DFT results

According to DFT-HSE06, ZrAl2SrO6 (space group R32) has a calculated band gap of 5.02 eV.

At the PET-OMAD-S+D3(BJ) (machine-learned potential) level, AlBi3O6 (space group R3) shows an average volume per atom of 13.6 Å3/atom.

According to GFN1-xTB (tight binding), CoNi3GeSi3 (space group Pm) (+2.25% shear strain between [100] and [010]) (remark: doubtful: it relaxed to a cell whose proportions differ from the given one's by over 8%) has an E(ε) − E(0) of 1.198 meV/atom and a shear component of the stress tensor of 1.286 GPa.

According to PET-MAD-S 1.6 (machine-learned potential), GeCuPF (space group P4/mmm) has an arithmetic mean of the Voigt and Reuss shear moduli of 43.92 GPa, a Hill-averaged Young's modulus of 113.2 GPa, a single-crystal elastic constant C11 of 125.9 GPa, a single-crystal elastic constant C12 of 40.95 GPa, a single-crystal elastic constant C13 of 57.61 GPa and a single-crystal elastic constant C33 of 312.3 GPa.

According to PET-OMAD-S+D3(BJ) (machine-learned potential), ordered CdCl1.5Br0.5 (space group P-6m2) has a lowest zone-center optical phonon frequency (negative if imaginary) of -27.46 1/cm.

At the DFT-PBE level, NiP (space group P63/mmc) shows an average volume per atom of 12.6 Å3/atom. As measured, NiP (Pbca) has a volume of 12.72 Å³/atom (diffraction).

At the DFT-PBEsol level, ordered InP0.5Sb0.5 (space group R3m) (pressure: 8 GPa) shows a N(E) within ~0.2 eV of E_F of 0.035 states/eV per atom.

According to DFT-PBEsol, rock-salt niobium(IV) carbide (space group Fm-3m) has a cell parameter a of 4.448 Å, a ρ_calc of 7.921 g/cm3 and an average distance from each atom to its closest neighbor of 2.224 Å. In experiments on it, a = 4.471 Å (before irradiation) and the density is 7.82 g/cm³ (cubic, 298 K).

According to DFT-PBE, ordered In0.75Al0.25N (space group Pm) (uniaxially strained by -0.75% along [010]) has a longest In–neighbour distance in the first coordination sphere of 2.240 Å and a mean ε_trans of 0.206 %.

At the optB88-vdW level, Li2BiVO6 (space group P4/m) (at 6 GPa) shows a calculated band gap of 0.00 eV.

At the DFT-PBEsol level, SnSi2GeO8 (space group C2) (+2.4% uniaxial strain along [010]) shows a lowest zone-center optical phonon frequency (negative if imaginary) of 62.41 1/cm.

According to WC, Ba2Sb2O5 (space group P21/c) (remark: doubtful: it includes the strain energy of another functional's geometry) has an E_f of -2.09 eV atom⁻¹.

At the DFT (LDA) level, fluorite-type CoSi2 (space group Fm-3m) shows a N(E) within ~0.2 eV of E_F of 0.351 states/eV per atom and an average v_F of 7.399 10⁵ m/s.

At the PET-OMat-S (machine-learned potential) level, WO2Te (space group P4/mmm) (remark: without LO-TO splitting) shows a highest optical phonon frequency at Γ of 683 1/cm.

At the DFT-r2SCAN level, NbHfSe4 (space group P-4m2) shows a N(E) within ~0.2 eV of E_F of 0.819 states/eV per atom.

At the PET-OMAD-S+D3(BJ) (machine-learned potential) level, ordered CuIn0.5Al0.5O2 (space group P-3m1) (biaxial ε_∥ = +2%, (10-10) plane) shows an E(ε) − E(0) of 9.467 meV/atom and an average in-plane stress (σ_xx + σ_yy)/2 (tensile > 0) of 6.468 GPa.

At the SevenNet-l3i5 (machine-learned potential) level, GaMg10As (space group Amm2) (remark: doubtful: it relaxed to a cell whose proportions differ from the given one's by over 8%; without LO-TO splitting) shows a highest optical phonon frequency at Γ of 236 1/cm.

According to GFN1-xTB (tight binding), Ga3Al3P4As2 (space group Pmm2) (+2% uniaxial strain along [010]) has an E(ε) − E(0) of 2.405 meV/atom and a uniaxial tensile stress (negative in compression) of 1.669 GPa.

At the DFT-PBE level, zinc-blende muriate of potash shows an energy relative to the rock-salt phase of 94.96 meV/atom.

At the HSE06@PBE level, PbMgO3 (space group R-3) (pressure: 5 GPa) shows a calculated smallest direct gap of 2.782 eV.

According to DFT-PBE, ordered Mg0.5Zn0.5Se (space group P3m1) (ε = +1% along [1-100], all other strain components zero) (remark: without LO-TO splitting) has a highest optical phonon frequency at Γ of 278 1/cm.

At the AM05 level, ordered Ge0.25Si0.75O2 (space group P3) (biaxial ε_∥ = +2.4%, (0001) plane) shows a calculated band gap of 4.49 eV.

According to PBE+rVV10L, Ge2SbGaTe5 (space group P3m1) (+1% biaxial strain in the (0001) plane) (remark: doubtful) has a N(E) within ~0.2 eV of E_F of 0.255 states/eV per atom.

At the revPBE level, a 2D slab of WNbS2Se2 (isotropic in-plane strain of -0.8%) shows a N(E) within ~0.2 eV of E_F of 0.524 states/eV per atom.

At the PET-OMat-S (machine-learned potential) level, Cr4ZrN5 (space group I4/mmm) shows an average volume per atom of 9.8 Å3/atom.

According to PET-OMat-S (machine-learned potential), Ti3SiGe4 (space group P-43m) has a lowest zone-center optical phonon frequency (negative if imaginary) of -53.31 1/cm.

At the AM05 level, NiCo3Si4 (space group R3) (uniaxially strained by +1.2% along [0001]) shows an average volume per atom of 10.7 Å3/atom.

According to r²SCAN+rVV10, PtSnS4 (space group C2/m) has a calculated band gap of 1.02 eV.

At the PBE+D3(BJ) level, W4SeTe7 (space group Pm) shows an average volume per atom of 24.2 Å3/atom.

According to DFT-PBEsol, TiAlC2 (space group P4/mmm) has a lowest zone-center optical phonon frequency (negative if imaginary) of 212.9 1/cm.

At the DFT-PBEsol level, Sn3SeTe2 (space group P-3m1) (-2.25% biaxial strain in the (0001) plane) shows a lattice strain perpendicular to the (0001) planes of 2.630 %.

According to DFT-r2SCAN, Cu3YBa2O8 (space group P4/mmm) (biaxial ε_∥ = +1%, (001) plane) has a N(E) within ~0.4 eV of E_F of 0.461 states/eV per atom, an E(ε) − E(0) of 2.202 meV/atom and an average in-plane stress (σ_xx + σ_yy)/2 (tensile > 0) of 3.260 GPa.